Calculated properties

Calculations on LiNbO3-type NiO3Pb with r2SCAN+U+rVV10 yield a largest altermagnetic splitting of 0.21 eV, a mean altermagnetic splitting of 0.036 eV and a lead of the best altermagnetic order over the best other of 13.6 meV per magnetic atom. Calculations on F6Na2Np in Immm with DFT (r2SCAN) (remark: the magnetic order is undecided) yield a largest atomic moment of 2.59 μB, a magnetisation of 0.28 T and a lead of parallel spins over the best other order of 0.0 meV per magnetic atom. With DFT (r2SCAN), we obtain for CuTiZr in I4mm a volume of 17.2 Å³ per atom. With r2SCAN+rVV10, we obtain for SnTe2Tl2 in P1 (nonmagnetic calculation) a volume of 33.2 Å³ per atom. With DFT (r2SCAN), we obtain for CoNi4Sr in Cmmm a volume of 14.4 Å³ per atom. Calculations on GaGd3S6 in P21/c with DFT (PBE) yield a formation energy of -1.65 eV per atom. Calculations on CsCl-type MgTe with hybrid DFT (HSE06) yield a formation energy of -0.41 eV per atom. Experiment gives MgTe (P63mc) a formation enthalpy of -208 kJ/mol, or -1.08 eV/atom (powder, tabulated experimental enthalpy). With DFT (PBE), we obtain for aragonite-type CO3Sr a formation energy of -2.29 eV per atom. In experiments on CO3Sr (Pnma), the formation enthalpy is -1218.7 kJ/mol (strontianite, 298 K). With hybrid DFT (HSE06), we obtain for BeCa2N2 in Ibam a calculated band gap of 2.75 eV. Calculations on GeLiRu in Cmcm with derived from the RPA on formation and cohesion (on PBEsol's orbitals) yield a formation energy per Li atom by the RPA of -0.88 eV. With DFT (r2SCAN), we obtain for FLiSrTe in P4/nmm a shear modulus of 26 GPa and a Young's modulus of 65 GPa. With r2SCAN+rVV10, we obtain for Cs2Fe5O8 in P3m1 a largest atomic moment of 3.66 μB, a magnetisation of 0.00 T and a lead of parallel spins over the best other order of -288 meV per magnetic atom. With r2SCAN+U, we obtain for Cr2Fe2O9 in R-3 a formation energy of -1.55 eV per atom. With DFT (r2SCAN), we obtain for HfLuOs2 in Fm-3m (nonmagnetic calculation) a density of 17.35 g/cm³, a cohesive energy of 7.23 eV/atom and a states at Fermi level of 0.53 per eV per atom. Calculations on O3PdSe in P21/m with DD-r2SCANH with spin-orbit coupling yield an excess of the least direct gap over the band gap by DD-r2SCANH of 0.36 eV. Calculations on L21 AlCo2Ta with DFT (r2SCAN) yield a calculated band gap of 0.00 eV. With hybrid DFT (HSE06), we obtain for F3RbSn in R-3 a calculated band gap of 4.72 eV. Calculations on Cs2F2FeO4S in P-1 with r2SCAN+U (remark: the magnetic order is undecided) yield a magnetic moment of 0.00 μB per atom. With DFT (PBE), we obtain for AgLaSi in I41md a magnetic moment of 0.00 μB per atom. Calculations on AuH5K2 in P4/mmm with DFT (PBE) yield a formation energy of -0.10 eV per atom. With r2SCAN+D4, we obtain for Cl2F3HP2 in P1 a magnetic moment of 0.00 μB per atom. With hybrid DFT (HSE06), we obtain for Cu2NbO6Ta in R-3 a calculated band gap of 1.68 eV. Calculations on AgTi2 in I4/mmm with the RPA on formation and cohesion (on PBEsol's orbitals) yield a cohesive energy by the RPA of 3.89 eV per atom. With LDA against the same mixture, we obtain for BiCa2F7 in Imm2 (compare: mixture) an energy in LDA above the mixture of its competing phases of 53 meV per atom.